Computed values

TiSiC2 [P63mc], at 4 GPa | HSEsol | calculated direct band gap: 1.611 eV
InGaPAs [P3m1], +1.5% uniaxial deformation along [0001] | PET-OMAD-S (machine-learned potential) | V/N: 24.3 Å^3/atom
Mg$_{3}$Sb$_{2}$P$_{4}$ [P$\bar{4}$3m] | r2SCAN | V/N: 25.5 Å^3/atom
ordered AlSe$_{0.5}$S$_{0.5}$ [R3m] | PBE | directional harmonic mean hole mass ⟨1/m$_{h}$*⟩⁻¹: 0.508 m0
ordered GeS$_{0.5}$Se$_{0.5}$, atomically thin sheet, strained +1.5% along both in-plane axes | HSE06 | calculated bandgap: 1.65 eV
GaN [P6$_{3}$/mmc] | LDA | incompressibility: 237 GPa; vs lab value: GaN (hexagonal, P63mc): bulk modulus 188 GPa
Si$_{2}$CGe [Pmm2] | PBE | unit-cell edge length a: 3.454 angstrom | cell length b: 3.582 angstrom | c lattice constant: 5.113 angstrom | mass per unit volume: 3.696 g/cm^3 | mean nearest-neighbour distance: 2.097 angstrom
Mg$_{6}$AuSb [Amm2] | LDA (remark: doubtful: it includes the strain energy of another functional's geometry) | E$_{form}$: -0.20 eV per atom
MnI2 [P-3m1], at 8 GPa | LDA+U (remark: not the ground state; without LO-TO splitting) | ω$_{max}$(Γ): 224 cm^-1
gahnite (ZnAl$_{2}$O$_{4}$) | PBEsol (remark: doubtful) | directional harmonic mean hole mass ⟨1/m$_{h}$*⟩⁻¹: 0.884 m0
Li$_{2}$VBiO$_{6}$ [R3] | PET-OMAD-S+D3(BJ) (machine-learned potential) | minimum optical phonon frequency ω$_{min}$ at the Γ point (imaginary modes negative): 138.1 cm^-1
PdAu$_{3}$Sn [P3m1], (0001)-plane biaxial strain: -2.25%, cell clamped out of plane | PET-OMAD-S (machine-learned potential) | strain energy E$_{s}$: 18.36 meV per atom | mean in-plane normal stress in the tension-positive convention: -7.291 GPa
Al$_{3}$AsSb$_{2}$ [P3m1], (10$\bar{1}$0)-plane biaxial strain: -3%, cell clamped out of plane | PBEsol | effective mass of electrons: 0.13 m0
Ti2CN [Pmmn], +0.8% uniaxial strain along [010] | r2SCAN | unit-cell edge length a: 3.024 angstrom | cell length b: 4.312 angstrom | c lattice constant: 6.065 angstrom | mass per unit volume: 5.113 g/cm^3 | mean nearest-neighbour distance: 2.129 angstrom | smallest first-neighbour distance of nitrogen: 2.147 angstrom
scheelite LaNbO$_{4}$, at 6 GPa | PBE | V/N: 13.7 Å^3/atom; vs lab value: LaNbO4 (C2/c) at ambient pressure: volume 13.95 Å³/atom (diffraction)
ordered W$_{0.25}$Mo$_{0.75}$S$_{2}$ [Pmm2], [100]–[010] shear strain: +3.6% | LDA | calculated bandgap: 0.71 eV